Ba2RuZnO6 (space group No. 139), constrained to the Sr2RuZnO6 lattice | DFT (r2SCAN) | polycrystalline longitudinal elastic wave velocity v_l 6.492 km s⁻¹ | isotropic aggregate V_S 3.390 km s⁻¹ | Debye temperature from elastic constants 490.3 K
CaMn2O3 (space group No. 65) | DFT (PBEsol) | polycrystalline longitudinal elastic wave velocity v_l 6.606 km s⁻¹ | isotropic aggregate V_S 3.836 km s⁻¹ | Debye temperature from elastic constants 559.1 K
Pb6SiO8 (space group No. 216) | SevenNet-0 (machine-learned potential) | polycrystalline longitudinal elastic wave velocity v_l 2.350 km s⁻¹ | isotropic aggregate V_S 1.308 km s⁻¹ | Debye temperature from elastic constants 158.2 K
Hf2Mn2N (space group Cmmm) | DFT (r2SCAN) | polycrystalline longitudinal elastic wave velocity v_l 4.781 km s⁻¹ | isotropic aggregate V_S 2.949 km s⁻¹ | Debye temperature from elastic constants 394.2 K
Ba2Os2O7 (space group No. 227) | PET-OMat-S (machine-learned potential) | polycrystalline longitudinal elastic wave velocity v_l 5.640 km s⁻¹ | isotropic aggregate V_S 2.966 km s⁻¹ | Debye temperature from elastic constants 404.9 K
Pd3Al7 (space group No. 229) | SevenNet-l3i5 (machine-learned potential) | polycrystalline longitudinal elastic wave velocity v_l 5.563 km s⁻¹ | isotropic aggregate V_S 2.215 km s⁻¹ | Debye temperature from elastic constants 290.2 K
HfNbIr6 (space group No. 225) | SevenNet-0 (machine-learned potential) | polycrystalline longitudinal elastic wave velocity v_l 4.419 km s⁻¹ | isotropic aggregate V_S 1.768 km s⁻¹ | Debye temperature from elastic constants 240.0 K
GdCr2Ge2 (space group No. 139) | hybrid DFT (HSE06) | polycrystalline longitudinal elastic wave velocity v_l 4.803 km s⁻¹ | isotropic aggregate V_S 2.848 km s⁻¹ | Debye temperature from elastic constants 353.0 K
Pt7Pb (space group No. 225) | PET-OMAD-S (machine-learned potential) | polycrystalline longitudinal elastic wave velocity v_l 3.636 km s⁻¹ | isotropic aggregate V_S 1.460 km s⁻¹ | Debye temperature from elastic constants 195.9 K
HfZrAg (space group I4mm) | DFT (PBEsol) | polycrystalline longitudinal elastic wave velocity v_l 4.231 km s⁻¹ | isotropic aggregate V_S 2.190 km s⁻¹ | Debye temperature from elastic constants 267.9 K
Ti2Co7 (space group No. 69) | DFT (r2SCAN) (remark: doubtful) | polycrystalline longitudinal elastic wave velocity v_l 6.005 km s⁻¹ | isotropic aggregate V_S 3.155 km s⁻¹ | Debye temperature from elastic constants 459.1 K
Ir7Zn (space group No. 225) | hybrid DFT (HSE06) | polycrystalline longitudinal elastic wave velocity v_l 5.459 km s⁻¹ | isotropic aggregate V_S 3.124 km s⁻¹ | Debye temperature from elastic constants 429.3 K
MgTiNi4 (space group No. 216) | SevenNet-l3i5 (machine-learned potential) | polycrystalline longitudinal elastic wave velocity v_l 6.265 km s⁻¹ | isotropic aggregate V_S 3.053 km s⁻¹ | Debye temperature from elastic constants 438.6 K
Mg3CuN (space group Pm-3m) | PET-OMat-S (machine-learned potential) | polycrystalline longitudinal elastic wave velocity v_l 6.544 km s⁻¹ | isotropic aggregate V_S 3.925 km s⁻¹ | Debye temperature from elastic constants 521.9 K
LiNbIrGa (space group No. 216) | PET-OMAD-S (machine-learned potential) | polycrystalline longitudinal elastic wave velocity v_l 4.866 km s⁻¹ | isotropic aggregate V_S 2.454 km s⁻¹ | Debye temperature from elastic constants 338.1 K
L11 silver antimony telluride | DFT (PBEsol) | polycrystalline longitudinal elastic wave velocity v_l 3.463 km s⁻¹ | isotropic aggregate V_S 1.679 km s⁻¹ | Debye temperature from elastic constants 187.4 K; vs lab value: AgSbTe2 (alloy, Fm-3m): longitudinal speed of sound = 2.758 km/s (97% dense, ultrasonic pulse-echo), transverse speed of sound = 1.629 km/s (97% dense, ultrasonic pulse-echo)
LiZrCu4 (space group No. 216) | PET-OMAD-S (machine-learned potential) | polycrystalline longitudinal elastic wave velocity v_l 5.104 km s⁻¹ | isotropic aggregate V_S 2.755 km s⁻¹ | Debye temperature from elastic constants 384.2 K
MnIrCoSn (space group No. 216) | PET-OMat-S (machine-learned potential) | polycrystalline longitudinal elastic wave velocity v_l 4.756 km s⁻¹ | isotropic aggregate V_S 2.406 km s⁻¹ | Debye temperature from elastic constants 326.7 K
NaCl-type tin monosulfide | MACE-MPA-0 (machine-learned potential) | polycrystalline longitudinal elastic wave velocity v_l 4.155 km s⁻¹ | isotropic aggregate V_S 2.056 km s⁻¹ | Debye temperature from elastic constants 234.5 K; vs lab value: SnS (Pnma): longitudinal speed of sound = 3715 m/s (ultrasonic pulse echo), transverse speed of sound = 1701 m/s, or 1.701 km/s (ultrasonic pulse echo); SnS (orthorhombic layer, Pnma): Debye temperature = 300 K (calorimetric, three-dimensional Debye fit over narrow temperature range)
neptunium nitride (NpN) (space group No. 225) | hybrid DFT (HSE06) (remark: doubtful) | polycrystalline longitudinal elastic wave velocity v_l 4.785 km s⁻¹ | isotropic aggregate V_S 2.609 km s⁻¹ | Debye temperature from elastic constants 351.0 K
rhodium aluminide (RhAl) (space group No. 198) | PET-OMAD-S (machine-learned potential) | polycrystalline longitudinal elastic wave velocity v_l 5.717 km s⁻¹ | isotropic aggregate V_S 2.777 km s⁻¹ | Debye temperature from elastic constants 389.3 K
WNi4Al (space group No. 216) | MACE-MPA-0 (machine-learned potential) | polycrystalline longitudinal elastic wave velocity v_l 5.580 km s⁻¹ | isotropic aggregate V_S 2.784 km s⁻¹ | Debye temperature from elastic constants 406.3 K
Be4OsGe (space group F-43m) | MACE-MPA-0 (machine-learned potential) | polycrystalline longitudinal elastic wave velocity v_l 7.211 km s⁻¹ | isotropic aggregate V_S 3.536 km s⁻¹ | Debye temperature from elastic constants 556.8 K
TaRuCu4 (space group No. 216) | SevenNet-l3i5 (machine-learned potential) | polycrystalline longitudinal elastic wave velocity v_l 5.159 km s⁻¹ | isotropic aggregate V_S 1.921 km s⁻¹ | Debye temperature from elastic constants 278.4 K